Measurements on MnB4 (C2/m) find a volume of 7.33 Å³/atom (diffraction). Within LDA, manganese tetraboride (Immm, #71) (spins parallel) is found to have a volume of 7.0 Å³/atom. Within PBEsol, BaCoLa2 (R-3m, #166) is found to have a volume of 34.7 Å³/atom. Hg7In (Fm-3m, #225) was studied in HISS, where its volume equals 25.7 Å³/atom. Se2Te4Ti2Zr (P3m1, #156) (-0.8% biaxial strain in the (0001) plane) was studied in r2SCAN+rVV10, where its volume equals 27.5 Å³/atom. Within MACE-MPA-0 (machine-learned potential), Zr3Ni (Pm-3n) is found to have a volume of 19.5 Å³/atom. Ge3Si (P21/m) (+2% biaxial strain in the (001) plane) was studied in PBEsol, where its volume equals 22.8 Å³/atom. O8RhSSe (Cm, #8) was studied in MACE-MPA-0+D3(BJ) (machine-learned potential) (remark: doubtful: it relaxed to a cell whose proportions differ from the given one's by over 8%), where its volume equals 15.1 Å³/atom. C22H24O4 (P-1, #2) was studied in rVV10 (remark: doubtful: the cell isn't fully relaxed), where its volume equals 9.0 Å³/atom. Within OFR2, GaPt6Sn (Fm-3m, #225) (at 6 GPa) is found to have a volume of 15.1 Å³/atom. O10Si3Sr4 (I4/mmm, #139) was studied in rigid-ion Morse (force field), where its volume equals 11.3 Å³/atom. xenon(II) fluoride (I4/mmm, #139) (at 8 GPa) was studied in MACE-MPA-0+D3(BJ) (machine-learned potential), where its volume equals 17.3 Å³/atom. Within GAM, KCaSn2O6 (Cmmm) is found to have a volume of 13.8 Å³/atom. Nb2S5Se3V2 (P3m1, #156) (at 3 GPa) was studied in r2SCAN+D3(BJ), where its volume equals 18.2 Å³/atom. La8P4SSe2 (C2/m, #12) (-0.8% uniaxial strain along [010]) was studied in HSE06, where its volume equals 28.7 Å³/atom. Within r2SCAN, Al4Ir3Rh (P2/m, #10) is found to have a volume of 13.8 Å³/atom. AuPd2Pt (P4/mmm, #123) (+2% biaxial strain in the (001) plane) was studied in PBEsol, where its volume equals 15.3 Å³/atom. Experimentally, CrNNb (P4/nmm) has a volume of 11.36 Å³/atom (diffraction). Within PET-OMat-S (machine-learned potential), CrNNb (P4/nmm, #129) is found to have a volume of 11.3 Å³/atom. B2BaNa2O6Sr (Cm, #8) (+2% biaxial strain in the (100) plane) was studied in PET-OMAD-S (machine-learned potential), where its volume equals 13.1 Å³/atom. Experiment gives MnB2 (P6/mmm) a volume of 7.93 Å³/atom (diffraction). AlB2-type manganese diboride was studied in PBEsol, where its volume equals 7.4 Å³/atom. Fe3AlN4 (R3m) (+1.2% biaxial strain in the (0001) plane) was studied in PBEsol, where its volume equals 9.6 Å³/atom. Cr2FePt9 (P4/mmm) was studied in r2SCAN, where its volume equals 14.8 Å³/atom. CuNiRh8 (P4/mmm, #123) (at 16 GPa) was studied in SevenNet-0 (machine-learned potential), where its volume equals 13.1 Å³/atom. Within PET-OMAD-S (machine-learned potential), ClHN2Sr4 (R-3m, #166) is found to have a volume of 20.7 Å³/atom. MoO2PSr (P4/mmm, #123) (at 12 GPa) was studied in r2SCAN, where its volume equals 14.6 Å³/atom.